Computed values

Calculations on NaLiAg2In4S8 (C2) (under biaxial strain of +3% in the (001) plane) with PBEsol yield a calculated band gap of 1.00 eV.

Calculations on Hf2TiN3 (C2/m) with LDA yield a calculated band gap of 0.00 eV.

When GeO2 (rutile, P42/mnm) at ambient pressure is measured, the band gap is 4.6 eV (single crystal, spectroscopic ellipsometry). With GW (G₀W₀@PBE), we obtain for tetragonal GeO2 (at a pressure of 6 GPa) a calculated band gap of 4.04 eV.

With HSE06, we obtain for SnSiO4 (Cmmm) (on the lattice of GeSiO4) a calculated band gap of 6.36 eV.

With HSE06@PBE, we obtain for K2TlGaBr6 (Fm-3m) a calculated band gap of 1.75 eV.

Calculations on HfNbTi2Si4 (Pmmm) (at a pressure of 7.5 GPa) with r2SCAN yield a calculated band gap of 0.00 eV.

When unstrained YOs2 (C14, P63/mmc) is measured, the band gap is 0 eV (a metal, no gap). With PBEsol, we obtain for C14 YOs2 (P63/mmc) (-3% biaxial strain in the (0001) plane) a calculated band gap of 0.00 eV.

Calculations on Pt2RuNiSi4 (Pm) with PBE yield a calculated band gap of 0.00 eV.

With HSE06@PBE, we obtain for gamma-Ca2SiO4 (Pnma) (-3% biaxial strain in the (001) plane) a calculated band gap of 6.14 eV.

With r2SCAN, we obtain for BaCdAsF (P4/nmm) (+3% uniaxial strain along [001], other dimensions held) a calculated band gap of 1.41 eV.

With HSE06@PBE, we obtain for anti-Ruddlesden-Popper Ca4P2O (under biaxial strain of +2.25% in the (110) plane, other dimensions fixed) a calculated band gap of 2.25 eV.

With WC, we obtain for Ti2Nb3VN6 (Cm) a calculated band gap of 0.00 eV.

Calculations on cubic SrF2 (Fm-3m) with HSE06 yield a calculated band gap of 8.79 eV.

With HSE06, we obtain for ScTaO4 (P-4m2) (at a pressure of 1.5 GPa) a calculated band gap of 4.06 eV.

With PBEsol, we obtain for Hg5S3Se2 (R3m) (under biaxial strain of +2% in the (0001) plane, other dimensions fixed) a calculated band gap of 0.00 eV.

With r2SCAN+D3(BJ), we obtain for Ga2S2Se (P-3m1) a calculated band gap of 0.00 eV.

Experimentally, unstrained InGaP2 (alloy, F-43m) has a band gap of 1.9 eV (295 K). Calculations on chalcopyrite InGaP2 (I-42d) (under biaxial strain of +1.5% in the (001) plane) with rev-vdW-DF2 yield a calculated band gap of 0.84 eV.

Calculations on AgBiO2 (P63/mmc) with HSEsol yield a calculated band gap of 1.62 eV.

Calculations on GaAlB2N4 (Amm2) (ε_[100] = -1%, uniaxial) with vdW-DF-cx yield a calculated band gap of 2.93 eV.

Experiment gives SnSSe (alloy, P-3m1) a band gap of 1.59 eV (nanostructure, diffuse reflectance). Calculations on SnSSe (P-3m1) (fixed MoSSe cell) with PBE+D3(BJ) yield a calculated band gap of 0.00 eV.

In the lab, unstrained Ga0.75In0.25Sb (alloy, F-43m) shows a band gap of 0.5 eV (polycrystal, 300 K, electrical and optical). Calculations on InGa3Sb4 (P-43m) (under biaxial strain of -2.25% in the (111) plane) with RPBE yield a calculated band gap of 0.00 eV.

Calculations on Pt5RuGe2Si (Pm) (under biaxial strain of +2% in the (100) plane, other dimensions fixed) with r2SCAN yield a calculated band gap of 0.00 eV.

With HSEsol, we obtain for In2AuCl3 (P-3m1) (at a pressure of 1.5 GPa) a calculated band gap of 1.56 eV.

With PBE0, we obtain for InGaAlAs3 (P3m1) (on the lattice of InGaAlSb3) a calculated band gap of 0.55 eV.